Simulation summary

fcc aluminium; DFT-r2SCAN; volume: 15.9 Å³ per atom [lab value: volume = 16.60 Å³/atom (diffraction)]